Calculations on C14H10N2 in P21/c with r2SCAN+rVV10 shifted to the HSE06 gap yield a static refractive index n(0) of 2.00, an optical permittivity ε_opt of 4.01, a refractive index at 589 nm of 2.13, a Δn(λ → ∞) of 0.707, a refractive-index anisotropy at 589 nm of 0.882 and an Abbe value of 9.3.
With r2SCAN+rVV10 shifted to the HSE06 gap, we obtain for Rb4Y3PuSe8 (rubidium yttrium plutonium selenide) in R-3m a static refractive index n(0) of 2.19, an optical permittivity ε_opt of 4.79, a refractive index at 589 nm of 2.30, a Δn(λ → ∞) of 0.120, a refractive-index anisotropy at 589 nm of 0.171 and a direct absorption edge (α = 1 μm⁻¹) of 2.50 eV.
Calculations on C12H18AgN5O3S in Pmn21 with r2SCAN+rVV10 shifted to the HSE06 gap yield a static refractive index n(0) of 1.73, an optical permittivity ε_opt of 2.99, a refractive index at 589 nm of 1.76, a Δn(λ → ∞) of 0.126, a refractive-index anisotropy at 589 nm of 0.148 and an Abbe value of 29.
Calculations on CdSb-type ZnSb with r2SCAN+rVV10 shifted to the HSE06 gap yield a static refractive index n(0) of 4.33, an optical permittivity ε_opt of 18.8, a refractive index at 589 nm of 5.29, a Δn(λ → ∞) of 0.909, a refractive-index anisotropy at 589 nm of 2.237 and a direct absorption edge (α = 1 μm⁻¹) of 0.83 eV. In the lab, it shows a refractive index of 4.3 (single crystal, along c, polarised mid-infrared interference fringes).
With r2SCAN+rVV10 shifted to the HSE06 gap, we obtain for Rb3HBrCl in P21/m a static refractive index n(0) of 1.58, an optical permittivity ε_opt of 2.50, a refractive index at 589 nm of 1.61, a Δn(λ → ∞) of 0.009, a refractive-index anisotropy at 589 nm of 0.010 and an Abbe value of 31.
Calculations on NaBiTe2 (sodium bismuth telluride) in R-3m with r2SCAN shifted to the HSE06 gap with spin–orbit coupling yield a static refractive index n(0) of 3.97, an optical permittivity ε_opt of 15.8, a refractive index at 589 nm of 4.50, a Δn(λ → ∞) of 0.644, a refractive-index anisotropy at 589 nm of 0.027 and a direct absorption edge (α = 1 μm⁻¹) of 0.93 eV.
With r2SCAN shifted to the HSE06 gap, we obtain for SrEu(CN2)Br2 in Cm a static refractive index n(0) of 1.83, an optical permittivity ε_opt of 3.34, a refractive index at 589 nm of 1.87, a Δn(λ → ∞) of 0.210, a refractive-index anisotropy at 589 nm of 0.227 and an Abbe value of 22.
Calculations on LuYS3 (lutetium yttrium sulfide) in Cmcm with r2SCAN shifted to the HSE06 gap yield a static refractive index n(0) of 2.55, an optical permittivity ε_opt of 6.52, a refractive index at 589 nm of 2.73, a Δn(λ → ∞) of 0.088, a refractive-index anisotropy at 589 nm of 0.115 and a direct absorption edge (α = 1 μm⁻¹) of 2.67 eV.
With r2SCAN+rVV10 shifted to the HSE06 gap, we obtain for Tl3In3SnBr8 (thallium indium tin bromide) in R-3m a static refractive index n(0) of 2.24, an optical permittivity ε_opt of 5.02, a refractive index at 589 nm of 2.44, a Δn(λ → ∞) of 0.001, a refractive-index anisotropy at 589 nm of 0.004 and a direct absorption edge (α = 1 μm⁻¹) of 2.40 eV.
With r2SCAN shifted to the HSE06 gap, we obtain for Y3CmZr4O14 in R-3m a static refractive index n(0) of 2.01, an optical permittivity ε_opt of 4.04, a refractive index at 589 nm of 2.05, a Δn(λ → ∞) of 0.002, a refractive-index anisotropy at 589 nm of 0.002 and an Abbe value of 42.
With r2SCAN+rVV10 shifted to the HSE06 gap, we obtain for C8H10FNO4 in C2 a static refractive index n(0) of 1.61, an optical permittivity ε_opt of 2.59, a refractive index at 589 nm of 1.62, a Δn(λ → ∞) of 0.066, a refractive-index anisotropy at 589 nm of 0.068 and an Abbe value of 60.
Calculations on Ba2HIO6 in Cm with r2SCAN shifted to the HSE06 gap yield a static refractive index n(0) of 1.82, an optical permittivity ε_opt of 3.31, a refractive index at 589 nm of 1.85, a Δn(λ → ∞) of 0.030, a refractive-index anisotropy at 589 nm of 0.032 and an Abbe value of 46.